Simulation summary

Crystal & Symmetry & System & Method & Remark & Calculated band gap [eV] & lab value \\
\hline
chalcopyrite AgGaSe$_2$ & I$\bar{4}$2d, No. 122 & 1.5 GPa & B3PW91 & - & 1.70 & AgGaSe2 (chalcopyrite, I-42d) at ambient pressure: band gap 1.83 eV (300 K) \\
LiNi$_2$P$_2$ & I4/mmm, No. 139 & ε$_{biax}$ = +4.5% in the (001) plane & HSE06 & - & 0.00 & - \\
Sr$_3$SiO & Imma, No. 74 & - & r²SCAN+D3(BJ) & - & 0.42 & Sr3SiO (Pnma): optical gap 0.84 eV (from a Tauc plot for a direct gap, at room temperature, by diffuse reflectance, on a pressed powder) \\
AsOF & P$\bar{1}$, No. 2 & 2 GPa & HSE06+D3 & - & 4.85 & - \\
ZrCuAg & P4/nmm & on the lattice of ZrPdAg & HSE06 & - & 0.00 & - \\
B3As2Sb & I-4m2 & +2.25% shear strain between [001] and [110] & HSE03 & - & 1.26 & - \\
AlB$_4$Sb$_5$ & R3m, No. 160 & - & PBEsol & - & 0.00 & - \\
Sb$_2$S$_2$Te & R$\bar{3}$m, No. 166 & (0001)-plane biaxial strain: +1.5%, cell clamped out of plane & r²SCAN+D3(BJ) & - & 0.84 & - \\
delafossite CuInO2 & R-3m & - & HISS & - & 2.67 & - \\
stannite-type Cu$_2$ZnGeSe$_4$ & - & ε$_{biax}$ = -1% in the (001) plane & r2SCAN & doubtful: the gap is so narrow that the bands may be crossed or inverted & 0.12 & unstrained Cu2ZnGeSe4 (phase not stated): band gap 1.63 eV (direct) \\
ordered Mg$_{0.5}$Hg$_{0.5}$Te & Pmn2$_1$, No. 31 & 1 GPa & TASK & - & 1.52 & - \\
RbKPdBrCl$_3$ & Pm, No. 6 & - & PBEsol & - & 1.41 & - \\
CsNaMg2Sb2 & P4mm & - & LDA & - & 0.86 & - \\
NaKZnS$_2$ & P3m1, No. 156 & - & r²SCAN0 & - & 2.18 & - \\
AuF$_2$ & Cmce, No. 64 & uniaxially strained by +2% along [001], zero transverse strain & vdW-DF2 & - & 0.00 & - \\
MgGaAlSe$_2$Te$_2$ & C2, No. 5 & - & LDA & - & 1.54 & - \\
Pd$_5$AgSe & P4/mmm, No. 123 & - & r2SCAN & - & 0.00 & - \\
Li$_2$HgSnSeTe$_3$ & Cm, No. 8 & +2.4% uniaxial strain parallel to [010] & evGW@r²SCAN & - & 1.47 & - \\
Zr$_3$MoCu$_2$ & P4/mmm, No. 123 & - & HSE06 & - & 0.00 & - \\
AgAlSiSe$_4$ & I$\bar{4}$, No. 82 & - & DD-r²SCANH & - & 3.28 & - \\
VRu$_3$ & Pm$\bar{3}$m, No. 221 & - & LDA & - & 0.00 & - \\
Rb4BeAs2 & R-3m & - & r2SCAN & - & 1.12 & - \\
Rb$_3$TaSe$_2$Po$_2$ & Fmm2, No. 42 & - & r2SCAN & - & 1.75 & - \\
Mg$_2$SCl$_2$ & R$\bar{3}$m, No. 166 & - & r²SCAN+D3(BJ) & - & 4.77 & - \\
Ga2Al2Sb3As & Pmm2 & - & HSE06 & - & 0.85 & - \\
CoAlSi & P2$_1$/m, No. 11 & 9 GPa & HSE03 & - & 0.00 & - \\
Na$_3$Hg$_2$In$_3$Te$_8$ & P$\bar{4}$, No. 81 & - & HSE06 & - & 1.26 & - \\
VMn3Sn2C2 & P3m1 & on the lattice of VMn3Ga2C2 & HSE06 & - & 0.00 & - \\
zinc-blende AlSb & - & ε$_{biax}$ = +2.4% in the (110) plane & HSE06 & - & 1.49 & unstrained AlSb (zincblende, F-43m): band gap 1.58 eV (300 K) \\
wurtzite BP & - & (11$\bar{2}$0)-plane biaxial strain: +2.25%, cell clamped out of plane & MVS & - & 1.18 & unstrained BP (F-43m): band gap 2.0 eV (298 K) \\
SnCd$_4$Se$_2$Te$_3$ & R3m, No. 160 & - & HSE06 & - & 0.00 & - \\
ScInSe$_2$ & P6$_3$/mmc, No. 194 & (0001)-plane biaxial strain: +2%, cell clamped out of plane & r²SCAN-L & - & 0.46 & - \\